Simulation summary

[HSE06] Zn2Mg2SeTe3 [Cm, No. 8]: calculated smallest direct gap = 2.231 eV
[HSE06] K3Ag3P2 [R-3m]: calculated smallest direct gap = 1.813 eV, directional harmonic mean hole mass ⟨1/mh*⟩⁻¹ = 0.643 m_e
[mTASK] HfScNO2 [I212121, No. 24]: calculated smallest direct gap = 4.003 eV
[DSH] Li2TlPO4 [I-42m], -1.5% uniaxial strain along [100]: calculated smallest direct gap = 5.708 eV
[MS1] thortveitite (scandium disilicate), -1.2% (001) biaxial strain: calculated smallest direct gap = 5.169 eV
[DD-r2SCANH] AlBN2 [R3m, No. 160], +2.25% shear deformation between [1-100] and [0001]: calculated smallest direct gap = 5.971 eV
[HSEsol+SOC] Ga7InSe6S2 [P3m1, No. 156], +1% uniaxial strain parallel to [11-20]: calculated smallest direct gap = 1.561 eV
[TASK] HgBaKAs [F-43m, No. 216]: calculated smallest direct gap = 1.917 eV
[PBEsol0] TlRb2SbO4 [Imm2, No. 44]: calculated smallest direct gap = 4.629 eV
[HSE06] ZnSr2N2 [C2/m, No. 12]: calculated smallest direct gap = 1.198 eV
[HSE06] Zn2SSe [P-4m2, No. 115], +2.4% biaxial strain in (001), no Poisson relaxation: calculated smallest direct gap = 2.605 eV
[HSE06] GaHCl [I4/mmm, No. 139]: calculated smallest direct gap = 3.983 eV
[B3LYP] HgZn4SeTe4 [I-4, No. 82]: calculated smallest direct gap = 1.823 eV
[r²SCAN] β-krypton difluoride, pressurized to 0.5 GPa: calculated smallest direct gap = 3.461 eV
[MVS] Mg5HgO6 [Amm2]: calculated smallest direct gap = 2.227 eV
[LDA] ZrTeH2 [R3m, No. 160] (remark: doubtful: the gap is so narrow that the bands may be crossed or inverted): calculated smallest direct gap = 0.533 eV
[LDA] La2Hf2O7 [C2/m], on the lattice of La2Ti2O7: calculated smallest direct gap = 3.601 eV
[r2SCAN+D3(BJ)] zinc telluride [P-3m1, No. 164]: calculated smallest direct gap = 1.258 eV [expt.: ZnTe (F-43m): band gap 2.26 eV]
[LDA] AsSBr [P-1, No. 2]: calculated smallest direct gap = 1.428 eV
[B3LYP] PbCs2Cl2At2 [I4/mmm, No. 139], -2% uniaxial strain parallel to [110]: calculated smallest direct gap = 3.449 eV
[evGW0@r2SCAN] Ga4MgAs4Se [R3m, No. 160], lattice fixed to that of MgAl4As4Se: calculated smallest direct gap = 1.482 eV
[GGA-PBEsol] Ga2InB2P5 [R3m, No. 160] (remark: doubtful: the gap is so narrow that the bands may be crossed or inverted): calculated smallest direct gap = 0.209 eV
[LDA] MgGeSe2 [R-3m]: calculated smallest direct gap = 0.919 eV
[HSE06] LaLuO3 [P-6m2]: calculated smallest direct gap = 3.493 eV [expt.: LaLuO3 (Pnma): optical gap 5.6 eV (at an unstated temperature, on a single crystal)]
[r2SCAN+rVV10] Zn2Hg2BeSe5 [I-4m2, No. 119], +2.4% uniaxial strain parallel to [100]: calculated smallest direct gap = 0.745 eV
[HSE06] Zn4MgSe2Te3 [R3m, No. 160]: calculated smallest direct gap = 1.639 eV
[HSE06] Na2GeSeTe [P21/m, No. 11]: calculated smallest direct gap = 1.594 eV
[GW (G₀W₀@HSE06)] Ga2O3 [R-3], on the lattice of Al2O3: calculated smallest direct gap = 7.178 eV [expt.: unstrained Ga2O3 (β, C2/m): smallest direct gap 4.9 eV (ARPES)]
[evGW0@PBEsol] InSc2N3 [P-3m1, No. 164], +0.5% uniaxial strain parallel to [0001]: calculated smallest direct gap = 3.424 eV
[GGA-PBEsol] Lu4PbBaO8 [Amm2, No. 38], +1.5% (001) biaxial strain: calculated smallest direct gap = 2.849 eV
[TASK] Al2GaP2Sb [Imm2, No. 44], lattice fixed to that of GaAl2P2As: calculated smallest direct gap = 1.497 eV
[HSE06] L-Mg2NF, pressurized to 5 GPa: calculated smallest direct gap = 3.845 eV